Simulation summary

compound	space group	case	method	remark	highest-frequency Γ mode without LO–TO splitting [cm^-1]	experimental value
TaTe2 (tantalum ditelluride)	R3m, rhombohedral	-	r2SCAN+rVV10	without LO-TO splitting	199	-
AlIrTa	Imma, orthorhombic	-	DFT (PBEsol)	without LO-TO splitting	544	-
CF2N2Sr2	P-3m1, trigonal	uniaxial [1-100] strain of -1%	optB88-vdW	without LO-TO splitting	2073	-
MoCl3 (molybdenum trichloride)	R-3c, rhombohedral	-	HSE06 hybrid DFT	without LO-TO splitting	347	-
TiAg4Al	Cmmm	-	EAM (force field)	without LO-TO splitting	219	-
FeGaRhZr	F-43m, cubic	at p = 9 GPa	PET-OMAD-S (machine-learned potential)	without LO-TO splitting	243	-
BeZn4SSe4	R3m	-	r2SCAN meta-GGA	without LO-TO splitting	527	-
BaWF6	Fm-3m	+2% uniaxial strain along [001], other dimensions held	DFT (PBEsol)	without LO-TO splitting	616	-
PbCl2	P21/m	+1.5% biaxial strain in the (100) plane	HSE06 hybrid DFT	without LO-TO splitting	187	-
ordered HgSe0.25Te0.75	Pm, monoclinic	-	PET-OMat-S (machine-learned potential)	without LO-TO splitting	146	-
TaAu5	C2/m	-	r2SCAN meta-GGA	without LO-TO splitting	158	-
MnP-type tungsten phosphide	Pnma, orthorhombic	(010) plane strained biaxially by +1%	HSE06 hybrid DFT	without LO-TO splitting	427	-
ordered Cd0.2Mg0.8O	I-4m2, tetragonal	under +6.75% shear between [001] and [100]	DFT (PBEsol)	without LO-TO splitting	632	-
AtBa2KO6	R-3, rhombohedral	-	HISS	without LO-TO splitting	710	-
Ba2CaMgZn2Se6	C2/m	-	r2SCAN meta-GGA	without LO-TO splitting	254	-
zinc-blende boron phosphide	F-43m, cubic	-	AM05	without LO-TO splitting	813	highest zone-centre phonon 794 cm⁻¹ (zinc blende, 300 K, Raman scattering)
CHf2N2Nb	Imm2, orthorhombic	-	SevenNet-l3i5 (machine-learned potential)	without LO-TO splitting	646	-
stannite-type Cu2GeHgTe4	-	lattice parameters set to Cu2HgSnTe4 values	PET-OMAD-S (machine-learned potential)	without LO-TO splitting	199	-
Au4InLa	F-43m, cubic	-	DFT (PBEsol)	without LO-TO splitting	197	-
AlCuPdZr	F-43m, cubic	-	DFT (PBEsol)	without LO-TO splitting	252	-
Nb2Si6W	C222, orthorhombic	-	DFT (PBEsol)	without LO-TO splitting	422	-
Ag2RuSc3	P4/mmm, tetragonal	uniaxial [001] strain of +2%	r2SCAN meta-GGA	without LO-TO splitting	286	-
BrGaI2	Cm, monoclinic	lattice parameters set to AlBrI2 values	DFT-LDA	without LO-TO splitting	294	-
HgMoO4 (mercury(II) molybdate)	C2/c, monoclinic	(100) plane strained biaxially by +1.2%	DFT (PBEsol)	without LO-TO splitting	915	-
AsSn2Te	R-3m, rhombohedral	-	optB86b-vdW	without LO-TO splitting	135	-
MgSe (magnesium selenide)	R3m, rhombohedral	ε = +1.6% along [1-100], all other strain components zero	DFT (PBEsol)	without LO-TO splitting	301	-
Cr6O	P-31m	-	GAM	without LO-TO splitting	548	-
BaOSeZn	P3m1, trigonal	lattice parameters set to BaZnOTe values	r2SCAN meta-GGA	without LO-TO splitting	505	-
Ir5Ti	Cmmm, orthorhombic	-	HSE06 hybrid DFT	without LO-TO splitting	269	-
Re5V3	P4/mmm, tetragonal	-	HSE06 hybrid DFT	without LO-TO splitting	365	-
CS2	R-3c	at 8 GPa	rVV10	without LO-TO splitting	1547	CS2 (Cmce) at ambient pressure: highest zone-centre phonon 1530 cm⁻¹ (ATR infrared)
Cs2H4Mg	I4/mmm, tetragonal	-	r2SCAN meta-GGA	without LO-TO splitting	1051	-